First-principles data

Al3P2Sb (I-4m2), -1% biaxial strain in the (001) plane
functional: SOGGA
mean atomic volume: 22.7 Å³/atom

CuGaW2O6 (R3), +1.6% biaxial strain in the (0001) plane
functional: hybrid DFT (HSE06)
mean atomic volume: 10.7 Å³/atom

InAl2PAs2 (Imm2, no. 44)
functional: DFT (PBEsol)
mean atomic volume: 23.6 Å³/atom

Ta8Pd (I4/mmm, no. 139), at p = 3 GPa
functional: r2SCAN+SOC
mean atomic volume: 17.4 Å³/atom

ordered NaInS1.5Te0.5 (C2, no. 5)
functional: DFT (LDA)
mean atomic volume: 26.9 Å³/atom

ZnGeO3 (P-1, no. 2)
functional: hybrid DFT (HSE06)
mean atomic volume: 14.0 Å³/atom

SrPb2SnO (P4/mmm)
functional: MACE-MPA-0 (machine-learned potential)
mean atomic volume: 25.9 Å³/atom

HgAt2 (Cmc21, no. 36)
functional: DFT (LDA)
mean atomic volume: 36.9 Å³/atom

Cu4Hg2SiGeS8 (Pm)
functional: hybrid DFT (HSE06)
mean atomic volume: 19.9 Å³/atom

PdNiGe (P4/nmm, no. 129)
functional: hybrid DFT (HSE06)
mean atomic volume: 13.4 Å³/atom

LuWO4 (P2/c, no. 13), +2.4% biaxial strain parallel to (010)
functional: BEEF-vdW
mean atomic volume: 12.7 Å³/atom

CaMoO4 (Cmcm, no. 63)
functional: DFT (LDA)
mean atomic volume: 13.6 Å³/atom
experimental value: CaMoO4 (I41/a): volume 12.99 Å³/atom (298 K, diffraction)